1. BaV<sub>2</sub>O<sub>6</sub>·H<sub>2</sub>O (space group #19): HSEsol unit-cell edge length a 7.310 Å, unit-cell edge length b 8.901 Å, c lattice constant 9.847 Å
2. SrFe12O19 (space group P63/mmc): HSE06+D3 (remark: D3 may have made this false) magnetization M 0.62 μB/atom; vs experimental value: saturation moment per atom 0.631 μB (hexaferrite)
3. chalcopyrite AgFeSe<sub>2</sub>: DFT-HSE06 mean atomic volume 24.6 A^3/atom
4. bismoclite (bismuth oxychloride): PBE+D3 (remark: the highest polar mode's) TO phonon frequency at Γ 465 cm⁻¹
5. Ruddlesden-Popper strontium orthotitanate (space group #139): r2SCAN+D4 (remark: the highest of several in any direction) zone-center LO phonon frequency 734 cm⁻¹
6. Nb<sub>2</sub>CAs MAX phase: optB88-vdW stiffness matrix element C33 342 GPa, stiffness matrix element C44 162 GPa, stiffness matrix element C66 108 GPa
7. scheelite-type strontium molybdate: DFT-PBE longitudinal elastic wave velocity 4.80 km s⁻¹, S-wave velocity V<sub>S</sub> 2.60 km s⁻¹, Debye temperature 348 K; vs experimental value: longitudinal speed of sound 5.106 km/s (298 K, Hill average from single-crystal elastic constants, ultrasonic pulse), transverse speed of sound 2.712 km/s (Hill average from single-crystal elastic constants, ultrasonic pulse), Debye temperature 252 K (scheelite, from elastic constants)
8. KBO2 (space group R-3c): RPBE unit-cell edge length a 13.087 Å, c lattice constant 7.936 Å; vs experimental value: a = 12.77, c = 7.35 Å
9. intermetallic Ti<sub>2</sub>Ag (space group #139): DFT-HSE06 unit-cell edge length a 2.943 Å, c lattice constant 11.848 Å; vs experimental value: a = 2.95 Å (MoSi2 type (C11b))
10. orthorhombic OsB2 (space group Pmmn): MS2 E<sub>form</sub> -0.10 eV/atom
11. mullite-type Bi<sub>2</sub>Ga<sub>4</sub>O<sub>9</sub>: BEEF-vdW isotropic shear modulus 49.3 GPa, aggregate Young's modulus 123 GPa, polycrystalline Poisson's ratio ν 0.250, stiffness matrix element C11 119 GPa, stiffness matrix element C12 58.9 GPa, stiffness matrix element C13 44.6 GPa
12. kyawthuite (BiSbO4) (space group C2/c): HSE06+D3 (remark: the highest of several in any direction) zone-center LO phonon frequency 787 cm⁻¹
13. lithium manganese phosphate (LiMnPO<sub>4</sub>) (space group #62): DFT-PBEsol (remark: of the electrons alone, at long wavelengths) optical index n 1.85, optical anisotropy Δn 0.0574; vs experimental value: refractive index 1.673 (lithiophilite, olivine type, at 589 nm, middle principal value, natural mineral), size of the birefringence 0.014 (lithiophilite, at 589 nm, approximate maximum birefringence)
14. orthorhombic lanthanum ferrite: r2SCAN+D4 E<sub>form</sub> -2.84 eV/atom; vs experimental value: formation enthalpy -2.848 eV/atom (298 K)
15. NaCl-type samarium monotelluride, 4f states included as valence states: BLYP E<sub>form</sub> -1.74 eV/atom
16. Li<sub>2</sub>Mo<sub>2</sub>O<sub>5</sub>(SeO<sub>3</sub>)<sub>2</sub> (space group #31): r2SCAN+D4 theoretical E<sub>g</sub> 2.69 eV